[PBEsol] Ca2 Cl2 O2 Zn1 (space group I4/mmm): volume = 16.0 Å³/atom
[LDA] I2 P2 Sb1 Ta1 (space group P-6m2), at 0.5 GPa: volume = 25.6 Å³/atom
[MACE-MPA-0 (machine-learned potential)] Nb6 W1 (space group Fmmm), -2.4% uniaxial strain along [100]: volume = 17.8 Å³/atom
[PBEsol+U] MgZn5S6 (space group P3m1): volume = 19.0 Å³/atom
[MACE-MPA-0 (machine-learned potential)] tetragonal perovskite SrRuO3 (space group I4/mcm), -2.4% biaxial strain in the (001) plane: volume = 12.3 Å³/atom; vs lab value: unstrained SrRuO3 (Pnma): volume 12.08 Å³/atom (diffraction)
[PBE] Al3 Ga2 P5 (space group I-4m2), at 3 GPa: volume = 20.1 Å³/atom
[MACE-MPA-0 (machine-learned potential)] Hf2 O8 Ti1 Zr1 (space group Pm), +3% biaxial strain in the (001) plane: volume = 11.8 Å³/atom
[MEAM (force field)] Co5 Pd3 (space group P-6m2), -0.5% uniaxial strain along [0001]: volume = 12.6 Å³/atom